CdHgSeTe (Pm), -1.6% uniaxial strain along [001] / r2SCAN / volume: 32.0 Å³/atom
CaZnSi (P63/mmc) / PBEsol / volume: 20.4 Å³/atom
BaSrCu$_2$Si$_2$ (P$\bar{3}$m1) / MACE-MPA-0 (machine-learned potential) / volume: 24.0 Å³/atom
Mg$_2$CdHgTe$_4$ (Pm) / HSE06 / volume: 35.1 Å³/atom
Ge3Si3C2 (Pmm2) / LDA / volume: 15.5 Å³/atom
PbBi$_2$SnO$_6$ (R3) / HSE06 / volume: 16.2 Å³/atom
BeCd$_4$Se$_2$Te$_3$ (Cm) / r2SCAN / volume: 29.8 Å³/atom
ScZnAu$_4$ (Cmmm) / r2SCAN / volume: 17.5 Å³/atom
ordered Si$_{0.5}$Ge$_{0.5}$O$_2$ (P1), at 2 GPa / MACE-MPA-0 (machine-learned potential) / volume: 13.2 Å³/atom
SrRhGe$_3$ (I4mm), at 2.5 GPa / SevenNet-0 (machine-learned potential) / volume: 20.1 Å³/atom
OsHBr$_6$ (C2/m), at 4 GPa / r2SCAN+D3(BJ) / volume: 22.8 Å³/atom
In$_2$Al$_2$PSbAs$_2$ (Pm) / PBEsol / volume: 26.2 Å³/atom
Mg$_2$CdHgZnS$_5$ (Cm) / AM05+U / volume: 22.8 Å³/atom
CsRbTe (P42/mmc) / r2SCAN / volume: 56.4 Å³/atom
YLu$_2$ScO$_6$ (P1) / r2SCAN / volume: 13.6 Å³/atom
Hf$_3$TiIn (Imm2), +1% uniaxial strain along [100] / LDA / volume: 19.8 Å³/atom
Zn4SSe3 (Cm) / r2SCAN / volume: 21.9 Å³/atom
Ag$_2$ZnSiO$_4$ (Pc), -3% biaxial strain in the (001) plane / PBEsol / volume: 12.5 Å³/atom [measured: unstrained Ag2ZnSiO4 (Pc): volume = 12.98 Å³/atom (diffraction)]
MgZn$_2$Se$_2$Te (P3m1) / r2SCAN / volume: 26.0 Å³/atom
gamma-copper(I) bromide / GFN1-xTB (tight binding) / volume: 24.5 Å³/atom [measured: volume = 23.09 Å³/atom (diffraction)]
HgPbSn$_2$S$_3$Se (Pm) / r2SCAN / volume: 26.0 Å³/atom
SrPd$_2$In (P6$_3$/mmc) / PBEsol / volume: 23.0 Å³/atom
CaAuAl (P$\bar{6}$2m) / PBEsol / volume: 20.8 Å³/atom
Hf$_3$PtS$_7$Te (R3m) / MACE-MPA-0 (machine-learned potential) / volume: 23.2 Å³/atom